First-principles data

Q: What does r2SCAN give for a neutral Pt vacancy (3-fold site) in Ca3Pt4Si2 (C2/m) (27-atom cell, from the pure elements)?
A: The E_f is 2.28 eV.

Task: estimate the HSE06+D3(BJ) result for the point defect Ti_Zr in CdI2-type ZrTe₂ (on 1 of 9 sublattice sites).
Answer: D(E) averaged from about 0.4 eV below to about 0.4 eV above EF 0.189 states/eV per atom

Q: What does HSE06 give for the point defect As_N in Zn₃WN₄ (#121) (on 1 of 16 sublattice sites)?
A: The calculated largest Eg near the Fermi energy is 1.999 eV and the calculated energy gap between occupied and unoccupied states is 1.999 eV.
Measurements on undoped Zn3WN4 (Pmn21) find a band gap of 4.0 eV (powder, diffuse reflectance).

Q: What does rVV10 give for a 2D slab of NbTe₂ (#194) (3 layers thick)?
A: The energy of cleavage is 0.54 J/m².

Task: estimate the PBEsol result for a SrNiSi₃(100) slab (#107) (film thickness 6.2 Å).
Answer: vacuum work function 3.89 eV

Task: estimate the HSEsol result for As substituting for S (site 1 of 3) in BaLaCuS3 (Pnma) (1 in 24).
Answer: calculated largest Eg near the Fermi energy 1.023 eV, calculated energy gap between occupied and unoccupied states 0.663 eV, net μ_spin per cell 0.999 Bohr magnetons and maximum atom-resolved spin moment 0.190 Bohr magnetons

Task: estimate the r2SCAN+SOC result for HfPtCuIn (#216).
Answer: D(E) averaged from about 0.2 eV below to about 0.2 eV above EF 0.345 states/eV per atom and Fermi velocity averaged over the Fermi surface 4.578 10⁵ m/s

Q: What does HSE06 give for the point defect Hf_Ti⁰ (site 2 of 3) in Hf₂Ti₃VN₆ (#6) (24-atom host supercell)?
A: The D(E) averaged from about 0.4 eV below to about 0.4 eV above EF is 0.225 states/eV per atom, the electron spin polarization in an energy window around EF is -16.07 %, the net μ_spin per cell is 4.888 Bohr magnetons and the maximum atom-resolved spin moment is 2.046 Bohr magnetons.

Task: estimate the r2SCAN result for Na substituting for Sr in SrY2O4 (Cmcm) (1 in 4).
Answer: substitutional energy 4.86 eV

Task: estimate the PBEsol result for TaNb₂HfO₈ (#47).
Answer: mean atomic volume 11.9 A^3/atom

Task: estimate the PBEsol result for the point defect Mo_W⁰ in B2 W₀.₅Mo₀.₅ (#221) (32-atom host supercell).
Answer: D(E) averaged from about 0.4 eV below to about 0.4 eV above EF 0.563 states/eV per atom

Q: What does PBEsol+D3 give for ordered ZnSe₀.₂Te₀.₈ (#8)?
A: The calculated largest Eg near the Fermi energy is 1.004 eV and the calculated energy gap between occupied and unoccupied states is 1.004 eV.

Q: What does PBEsol give for CoSn₄ (#125)?
A: The D(E) averaged from about 0.2 eV below to about 0.2 eV above EF is 0.371 states/eV per atom.

Task: estimate the sX-LDA result for the point defect Al_Pt in Mg₂PtSn (#123) (on 1 of 8 sublattice sites).
Answer: D(E) averaged from about 0.4 eV below to about 0.4 eV above EF 0.306 states/eV per atom

Q: What does HSE06 give for Ta₃TiVC₅ (#107)?
A: The calculated band gap is 0.00 eV.

Task: estimate the Hartree-Fock result for Ca₇CuPt₂O₁₂ (#5).
Answer: maximum atom-resolved spin moment 0.927 Bohr magnetons

Q: What does MS-B86bl give for the point defect Au_Nb in Cr3Si-type Nb₃Al (on 1 of 24 sublattice sites)?
A: The D(E) averaged from about 0.4 eV below to about 0.4 eV above EF is 1.013 states/eV per atom.

Q: What does PBEsol give for Ca₃ZnAl₃Ge₂ (#189)?
A: The C33 is 117.5 GPa, the C44 is 56.66 GPa, the ν_VRH is 0.214, the vL (polycrystal) is 5.641 km s⁻¹, the speed of sound (shear waves, polycrystal) is 3.402 km s⁻¹ and the θD^el is 410.3 K.

Task: estimate the PBEsol result for the point defect Cl_S (site 1 of 3) in a sheet of ordered ZrS₁.₅Se₀.₅ (on 1 of 18 sublattice sites) (remark: doubtful).
Answer: vacuum work function 5.15 eV

Q: What does LDA give for a sheet of CoCl3 (R-3) (3 layers)?
A: The ionization energy is 6.59 eV.

Q: What does PBEsol give for the point defect Sc_In in rock-salt InSe (#225) (dopant: Sc, 6.25%) (remark: doubtful: the k-mesh, or the interpolation on it, may be too coarse)?
A: The D(E) averaged from about 0.4 eV below to about 0.4 eV above EF is 0.420 states/eV per atom.

Q: What does r2SCAN give for Cl substituting for C in AlNbCN (P3m1) (1 in 9)?
A: The D(E) averaged from about 0.4 eV below to about 0.4 eV above EF is 0.318 states/eV per atom.

Task: estimate the r2SCAN result for the point defect Br_Te (site 6 of 7) in Mo₃VSeTe₇ (#156) (on 1 of 21 sublattice sites).
Answer: net μ_spin per cell 4.003 Bohr magnetons and maximum atom-resolved spin moment 1.564 Bohr magnetons

Task: estimate the HSE06 result for a K₂CuNbS₄(100) slab (#70) (film thickness 5.5 Å).
Answer: electron affinity χ 3.16 eV

Q: What does HSE06 give for a BaAl₂Sn₂(100) slab (#129) (film thickness 10.1 Å)?
A: The D(E) averaged from about 0.2 eV below to about 0.2 eV above EF is 0.293 states/eV per atom.

Q: What does PET-OMat-S (machine-learned potential) give for the point defect Sr_Ca (20-fold site) in Ca₃PtNi₈ (#166) (on 1 of 9 sublattice sites)?
A: The substitutional energy is 0.52 eV.

Task: estimate the LDA result for the point defect F_O (site 6 of 7) in PbZr₃O₇ (#11) (on 1 of 28 sublattice sites).
Answer: net μ_spin per cell 1 Bohr magnetons and maximum atom-resolved spin moment 0.304 Bohr magnetons

Q: What does BLYP give for the (110) surface of SrPbSe2 (P4/mmm) (12.3 Å film)?
A: The ionization energy is 3.87 eV.

Task: estimate the PBEsol result for a Cs₂K₂HgSb₂(11-20) slab (#166) (film thickness 12.2 Å).
Answer: calculated band gap 0.71 eV

Task: estimate the LDA result for the point defect Se_S⁰ (site 1 of 3) in Hf₂SnS₃Se₃ (#156) (63-atom host supercell).
Answer: calculated energy gap between occupied and unoccupied states 0.102 eV

Task: estimate the r2SCAN+rVV10 result for cubic perovskite TlMnCl₃.
Answer: maximum atom-resolved spin moment 4.513 Bohr magnetons
Experiment gives TlMnCl3 (phase not stated) an ordered moment of 4.7 μB (for Mn, 4.2 K, neutron diffraction).

Task: estimate the r2SCAN result for the point defect Zn_Sn in Sn₆SiO₈ (#119) (on 1 of 12 sublattice sites).
Answer: calculated largest Eg near the Fermi energy 1.542 eV and calculated energy gap between occupied and unoccupied states 1.542 eV